Computed values

- ZrRhGa (P63/mmc): WC (remark: doubtful: it includes the strain energy of another functional's geometry) energy relative to the P-62m structure 59.69 meV/atom
- Cu3POSe3 (Cm): DFT-r2SCAN energy of formation -0.43 eV/atom
- Nb2CS2 (R-3m), -1.6% uniaxial strain along [11-20]: r²SCAN+D3(BJ) lattice constant c 25.57 Å, density 5.559 g/cm³, mean distance to the nearest neighbour 2.324 Å, shortest distance from Nb to its first shell of neighbours 2.219 Å, longest distance from Nb to its first shell of neighbours 2.486 Å, mean transverse strain 0.398 %; vs experimental value: unstrained Nb2CS2 (R-3m): a = 3.274, c = 25.465 Å (diffraction)
- O2V(R), under uniaxial strain of -1.2% in the [110] direction: vdW-DF-cx density of states within about 0.2 eV of the Fermi level 0.504 states/eV per atom, spin polarisation near the Fermi level 95.12 %, largest spin moment on one atom 1.021 μB
- monoclinic Ag2C2N2OS (#6): HSE06+D3(BJ) computed band gap 3.21 eV
- rhombohedral gallium aluminum antimonide Ga2Al5Sb7 (#160): DFT-r2SCAN volume 29.4 Å³/atom
- tetragonal Ta3MnFe2 intermetallic (#123): optB88-vdW spin polarisation near the Fermi level 57.86 %
- orthorhombic cadmium tin zinc oxide CdSn3Zn2O6 (#35): r²SCAN+D3(BJ) energy of formation -1.22 eV/atom
- trigonal Mo3Se5Te3V (#156): r²SCAN+rVV10 volume 22.5 Å³/atom
- tetragonal gold gallium telluride Au3GaTe4 (#121): PET-OMat-S (machine-learned potential) lowest optical phonon at the zone centre (negative if imaginary) 36.14 cm⁻¹
- cubic lead niobium sulfide PbNbS3 (#221): DFT-r2SCAN density of states within about 0.2 eV of the Fermi level 0.367 states/eV per atom
- tetragonal magnesium manganese selenide MgMnSe2 (#115): AM05 (remark: doubtful: it includes the strain energy of another functional's geometry) energy of formation -0.67 eV/atom
- monoclinic thallium mercury tin sulfide Tl2HgSnS4 (#5): DFT-HSE06 energy of formation -0.37 eV/atom
- RuFeP2 (P21/m): DFT-PBEsol volume 12.1 Å³/atom
- orthorhombic manganese arsenide MnAs (#62), at the lattice parameters of MnP: DFT-PBEsol density of states within about 0.4 eV of the Fermi level 0.698 states/eV per atom, spin polarisation near the Fermi level -15.69 %, largest spin moment on one atom 1.312 μB; vs experimental value: unstrained MnAs (NiAs type, P63/mmc): ordered moment = 3.4 μB (for Mn)
- tetragonal rubidium manganese sulfide RbMnS2 (#119): DFT-PBEsol (remark: not the ground state; without LO-TO splitting) top optical phonon 318 cm-1
- tetragonal Ru3CoPtNi intermetallic (#99), at the lattice parameters of Fe3CoPtNi: AM05 net moment 0.20 μB/atom
- monoclinic palladium platinum copper oxide PdPtCu2O4 (#10), -3% strain along [001], no Poisson relaxation: optB88-vdW density of states within about 0.2 eV of the Fermi level 0.691 states/eV per atom
- Ti7Ni6 (R-3m): DFT-r2SCAN lattice constant a 4.836 Å, lattice constant c 25.92 Å, density 6.520 g/cm³, mean distance to the nearest neighbour 2.511 Å, shortest distance from Ni to its first shell of neighbours 2.379 Å, longest distance from Ni to its first shell of neighbours 2.960 Å
- rhombohedral AgCN (#160): r²SCAN+D3(BJ) hole mass (harmonic mean over directions) 1.363 m_e, elastic constant C11 21.15 GPa, elastic constant C12 9.29 GPa, elastic constant C13 18.56 GPa, elastic constant C33 428.1 GPa
- CClF3 (Cmc21): HSE12 computed smallest direct gap 9.196 eV
- tetragonal BaCs2F2SrTe2 (#99), pressure: 4.5 GPa: DFT-HSE06 computed smallest direct gap 1.841 eV
- trigonal ordered Cs0.5K2.5P (#156): DFT-HSE06 volume 37.3 Å³/atom
- tetragonal PSc5Se4 (#87), pressure: 2 GPa: SevenNet-l3i5 (machine-learned potential) volume 19.8 Å³/atom